First-principles data

Compound; Symmetry; Case; Method; Remark; Result; measured
antifluorite Na2Se; Fm-3m; -; r2SCAN; -; "unit-cell edge length a 6.770 angstrom; crystallographic density D_x 2.674 g/cm³; average distance from each atom to its closest neighbor 2.932 angstrom; mean Na–neighbor distance (4 nearest neighbors) 2.932 angstrom"; a = 6.823 Å (antifluorite), density 2.625 g/cm³ (283 K)
S8Sn2WZr; C2/m; -; r2SCAN; -; mean S–neighbor distance (3 nearest neighbors) 2.555 angstrom; -
CdSSeSn; R-3m; 4/4 superlattice; PET-OMat-S (machine-learned potential); -; E_form -0.45 eV atom⁻¹; -
FeNi2Pt; P2/m; -; PBE; -; mean Pt–neighbor distance (12 nearest neighbors) 2.610 angstrom; -
MoSe2; -; ultrathin sheet, bilayer, parallel stacking, Se over Se; PBE+D3(BJ); -; ionization potential 5.27 eV; -
Cl4Sn; P2/c; -; r²SCAN+D3(BJ); -; E_form -1.14 eV atom⁻¹; -
S2W; -; ultrathin sheet, bilayer, 180° twist, S above a hollow site; PBE; -; ionization potential 5.13 eV; -
MgO2Zn; P-4m2; 2/2 superlattice; rigid-ion Morse (force field); -; mean atomic volume 11.9 Å3/atom; -
S2ScTl; R-3m; -; HSEsol; -; computed electronic band gap 1.20 eV; S2ScTl (P63/mmc): band gap 1.51 eV (optical)
S2Sn; -; ultrathin sheet, two monolayers stacked with a 180° twist, sulfur above tin; HSE06+D3(BJ); -; electron affinity 5.03 eV; -
NbS2; -; ultrathin sheet; r2SCAN; -; work function Φ 6.17 eV; -
CoTe2; -; sheet, two layers, parallel, Te over Te; PW91; -; work function Φ 4.86 eV; -
AgFLi; P2/m; 1/1 superlattice; AM05; -; E_form -1.50 eV atom⁻¹; -
MoNbS2Se2; P3m1; 4/4 superlattice; GFN1-xTB (tight binding); -; mean atomic volume 17.7 Å3/atom; -
MoSeTe; -; ultrathin sheet; HSE06@PBE; doubtful; electron affinity 3.78 eV; -
HfO4Ti; I-4m2; 1/1 superlattice; PBE; -; average ε_∞ 5.387; -